First-principles data

Ir3PtGe4 (Pm), Sb substituting for Ge (next to 4 Ir and 2 Pt), 1 in 16 by DFT (r2SCAN) => length of lattice vector a 5.589 Å, lattice constant b 3.626 Å, length of lattice vector c 6.312 Å, mean distance between the dopant and its 6 nearest neighbours 2.642 Å, change in cell volume per atom 1.424 %
discandium carbide (P-3m1, No. 164) by DFT (r2SCAN) => length of lattice vector a 3.323 Å, length of lattice vector c 5.661 Å, D_calc 3.127 g cm⁻³, mean nearest-neighbour (NN) spacing 2.279 Å, minimum nearest-neighbour distance 2.279 Å
Yb3InC (Pm-3m, No. 221) by DFT (r2SCAN) (remark: doubtful) => length of lattice vector a 4.890 Å
Cr3Au5 (Cmmm), Ti substituting for Cr (next to 8 Au and 4 Cr), 1 in 12 by DFT (r2SCAN) (remark: not the ground state; doubtful) => length of lattice vector a 7.537 Å, lattice constant b 8.473 Å, length of lattice vector c 4.265 Å, mean distance between the dopant and its 12 nearest neighbours 2.873 Å, change in cell volume per atom -0.233 %
Nb2TiVO8 (Cmmm, No. 65) by DFT (r2SCAN) => length of lattice vector a 6.581 Å, lattice constant b 6.679 Å, length of lattice vector c 6.063 Å, D_calc 5.142 g cm⁻³, mean nearest-neighbour (NN) spacing 1.984 Å, minimum nearest-neighbour distance 1.962 Å
boron monoselenide, Si_B center in a sheet, 1 in 32 by DFT (r2SCAN) => length of lattice vector a 3.260 Å, thickness t measured between outermost atomic centres 3.738 Å, mean distance between the dopant and the closest atom 1.942 Å, areal strain based on area per atom 1.040 %
Zr6O11 (Pmm2, No. 25) by hybrid DFT (HSE06) => length of lattice vector a 3.576 Å, lattice constant b 3.589 Å, length of lattice vector c 15.53 Å
Au6AgIn3 (P21/m) by DFT-PBEsol => length of lattice vector a 8.398 Å, lattice constant b 4.629 Å, length of lattice vector c 10.35 Å
LaYPdCu (F-43m, No. 216), Ni_Cu center, 1 in 8 by DFT (r2SCAN) => length of lattice vector a 7.147 Å, mean distance between the dopant and its 8 nearest neighbours 3.046 Å, change in cell volume per atom -0.484 %
mitrofanovite Pt3Te4 by DFT (r2SCAN) => length of lattice vector a 4.009 Å, length of lattice vector c 36.95 Å [experiment: a = 3.987, c = 35.361 Å (powder X-ray diffraction)]
Gd2SiO5 (P21/c), F substituting for O (site 2 of 5), 1 in 20 by DFT-PBEsol => length of lattice vector a 9.058 Å, lattice constant b 7.283 Å, length of lattice vector c 6.672 Å, mean distance between the dopant and its 4 nearest neighbours 2.448 Å, change in cell volume per atom 2.491 %
pyrite-type PbO2 (Pa-3), Ge substituting for Pb, 25% Ge by DFT (r2SCAN) => length of lattice vector a 5.199 Å, mean distance between the dopant and its 6 nearest neighbours 1.929 Å, change in cell volume per atom -9.142 %
Cu2HgSnS2Se2 (Fmm2), Cl substituting for Se, 25% Cl by DFT (r2SCAN) => length of lattice vector a 8.011 Å, lattice constant b 8.009 Å, length of lattice vector c 11.56 Å, mean distance between the dopant and its 4 nearest neighbours 2.693 Å, change in cell volume per atom 0.784 %
Ti4MnCu (P4/mmm, No. 123) by DFT (r2SCAN) => length of lattice vector a 2.971 Å, length of lattice vector c 10.06 Å
TaMn2Ge (P4/mmm, No. 123), Ga_Ge center, 12.5% Ga by DFT-PBEsol => length of lattice vector a 4.087 Å, length of lattice vector c 3.075 Å, mean distance between the dopant and its 8 nearest neighbours 2.576 Å, change in cell volume per atom 0.213 %
Co3Sn2Se2 (R-3m, No. 166), Te_Se center, 1 in 8 by DFT-PBEsol => length of lattice vector a 5.357 Å, length of lattice vector c 13.73 Å, mean distance between the dopant and its 3 nearest neighbours 2.406 Å, change in cell volume per atom 1.488 %
monoclinic indium orthovanadate (C2/m, No. 12), Al_In center (site 1 of 2), 1 in 4 by DFT (r2SCAN) => length of lattice vector a 10.29 Å, lattice constant b 9.125 Å, length of lattice vector c 6.949 Å, mean distance between the dopant and its 6 nearest neighbours 1.995 Å, change in cell volume per atom -5.335 %
Ca6IrAg5 (Cmmm, No. 65) by DFT (r2SCAN) => length of lattice vector a 5.103 Å, lattice constant b 15.31 Å, length of lattice vector c 7.343 Å, D_calc 5.628 g cm⁻³, mean nearest-neighbour (NN) spacing 3.064 Å, minimum nearest-neighbour distance 2.991 Å
Ti2Nb3Ru5, (100) film, about 13 Å thick ({211} on the underlying cubic axes) by DFT-PBEsol => length of lattice vector a 4.316 Å, lattice constant b 5.351 Å, mean nearest-neighbour (NN) spacing 2.578 Å, thickness t measured between outermost atomic centres 11.39 Å
NiAs-type aluminium arsenide, Sn_Al center, 1 in 18 by DFT (r2SCAN) => length of lattice vector a 3.773 Å, length of lattice vector c 5.977 Å, mean distance between the dopant and its 6 nearest neighbours 2.738 Å, change in cell volume per atom 1.881 %
SnGe7 (Imm2, No. 44) by DFT (r2SCAN) => length of lattice vector a 4.086 Å, lattice constant b 26.85 Å, length of lattice vector c 7.082 Å
copper vanadium selenide (P-43m, No. 215) by DFT-PBEsol => length of lattice vector a 5.518 Å [experiment: a = 5.569 Å (sulvanite type)]
Ba2Au4Ga3Sb (P-4m2) by DFT (r2SCAN) => length of lattice vector a 4.775 Å, length of lattice vector c 10.47 Å
Ir3Te8 (R-3, No. 148), Se_Te center (4-fold site), 1 in 32 by DFT (r2SCAN) => length of lattice vector a 9.217 Å, length of lattice vector c 11.11 Å, mean distance between the dopant and its 4 nearest neighbours 2.717 Å, change in cell volume per atom -0.751 %